Simulation summary

Compound, Symmetry, lab value, Functional, Volume [Å³ per atom]
InN, F-43m, InN (P63mc): volume = 15.39 Å³/atom (diffraction), r²SCAN+rVV10, 15.5